[an estimate of Ce³⁺'s light (PBEsol ΔSCF and a learned potential's force constants)] trigonal C2GdKO6 (P3m1) (remark: in a strongly distorted host): estimated ΔE_Stokes(Ce³⁺) = 0.28 eV, est. emission FWHM per band (Ce³⁺ doublet, 300 K) = 233 meV
[r2SCAN+rVV10] rhombohedral Er8Eu7TaTe16 (R-3m) (remark: 4f moments left out): magnetic moment = 0.27 μ_B/atom
[r2SCAN] triclinic Ge15PdSe8Te8 (P1): crystal density = 5.82 g/cm3, decomposition energy ΔEd (compound minus competing phases) = 97 meV/atom, cohesive energy (E_coh) = 3.23 eV per atom, DOS at EF = 0.14 per eV per atom
[r2SCAN+rVV10] RhPdB (Pmmn): crystal density = 9.95 g/cm3, cohesive energy (E_coh) = 5.82 eV per atom, DOS at EF = 0.307 per eV per atom
[r2SCAN] cubic Cs2F6InNa(100) (Fm-3m): surface energy per unit area = 0.41 J/m2
[the study of a defect in HSE06 (in r2SCAN's lattice)] monoclinic O24Pb8Ti3Zr5 (Pm), Br_i defect: depth of the defect donor level from the conduction band edge (HSE06 hybrid functional) = 2.55 eV, defect acceptor charge transition level (CTL) relative to EV from the HSE06 hybrid functional = 1.11 eV
[the study of doping limits (r2SCAN, against HSE06's band edges)] monoclinic CuLaS2 (P21/c): E_CBM − E_pin for n-type doping = 1.09 eV, p-type doping limit relative to the valence band maximum = 0.15 eV
[r2SCAN] monoclinic Bi2Pd3Te2 (C2/m), neutral V_Bi defect: net magnetic moment of the vacancy supercell relative to the pristine supercell = 0.00 μB
[r2SCAN] tetragonal Ag2RaS2 (I41/amd): crystal density = 5.88 g/cm3, decomposition energy ΔEd (compound minus competing phases) = -12 meV/atom, cohesive energy (E_coh) = 3.64 eV per atom
[a search for hops corrected in HSE06 (with a learned potential, which alone relaxed some or all structures)] BaSrV4N8 (P-31m), ion: Cu, by: interstitial, directions: 1: copper interstitial migration energy along the most favorable pathway (HSE06) = 0.599 eV
[r2SCAN] hexagonal MgN2Ti (P63/mmc): crystal density = 4.25 g/cm3, cohesive energy (E_coh) = 5.36 eV per atom
[HSE06] trigonal As2CaZn2 (P-3m1): calculated Eg (direct) = 1.32 eV
[r2SCAN] cubic AgInZr (F-43m): crystal density = 7.69 g/cm3, decomposition energy ΔEd (compound minus competing phases) = 135 meV/atom, cohesive energy (E_coh) = 3.81 eV per atom
[r2SCAN] orthorhombic Cu3Ga(021) (Pmmn): surface energy per unit area = 1.25 J/m2
[r2SCAN+rVV10] orthorhombic perovskite strontium zirconium trioxide (Pnma): bulk modulus = 164 GPa [measured: bulk modulus = 157 GPa (powder, quoted from McKnight et al. and Knight and Bull)]
[HSE06] monoclinic Al9Mg3NO15 (Pm): calculated Eg (direct) = 5.83 eV
[r2SCAN+U] triclinic Li7O16Ta5 (P1), nonmagnetic calculation: heat of formation = -2.84 eV per atom
[PBEsol] cubic Al16Pd7Zr6 (Fm-3m): crystal density = 6.12 g/cm3, decomposition energy ΔEd (compound minus competing phases) = -27 meV/atom, DOS at EF = 0.30 per eV per atom
[r2SCAN+rVV10] trigonal InSb4Te7(0001) (P-3m1): surface energy per unit area = 0.17 J/m2
[r2SCAN] triclinic Al24O48VY7 (P1) (remark: the magnetic order is undecided): maximum local magnetic moment = 1.57 μB, magnetization = 0.03 T, magnetic energy difference ΔE = E_other − EFM (lowest-energy other order) = 0.0 meV per magnetic atom
[r2SCAN+rVV10] cubic Na2NiSr6 (Fm-3m): crystal density = 2.52 g/cm3, decomposition energy ΔEd (compound minus competing phases) = 37 meV/atom, cohesive energy (E_coh) = 2.06 eV per atom, DOS at EF = 0.67 per eV per atom
[G₀W₀@r2SCAN] monoclinic NbO4Sn (Cm), against: water: quasi-particle gap from single-shot GW = 2.39 eV
[HSE06] CuNi2O4 (I41/amd): magnetic moment = 0.14 μ_B/atom
[r2SCAN] orthorhombic CsCuNd2Se4 (Cmcm) (remark: 4f moments left out): magnetic moment = 0.00 μ_B/atom
[RPA, on RPBE's structures] UPtGa5 (P4/mmm), (001) surface: hydrogen adsorption energy in the random phase approximation = 0.07 eV
[r2SCAN] rhombohedral Br6Rb3Sn(12-32) (R-3): surface energy per unit area = 0.14 J/m2
[HSE06] orthorhombic barium zinc fluoride (Cmc21): heat of formation = -3.28 eV per atom
[the Wannier-Mott model (on r2SCAN's masses and permittivity)] rhombohedral ordered Ga1.5Al0.5O3 (R-3): exciton binding energy Eb (Wannier–Mott model) = 0.248 eV, Wannier-Mott exciton radius = 7.8 Å
[r2SCAN] tetragonal Al4LaMg8(101) (I4/mmm): surface energy per unit area = 0.81 J/m2
[r2SCAN] Mg18Zn18OSe17S18 (P3m1), (11-20) surface: surface energy per unit area = 0.50 J/m2
[r2SCAN] tetragonal AlGaNiO4 (P4122): shear modulus G = 105 GPa, E-modulus = 272 GPa
[r2SCAN+rVV10] orthorhombic dilanthanum trisulfide (Pnma): calculated band gap = 1.28 eV [measured: La2S3 (phase not stated): band gap = 2.8 eV]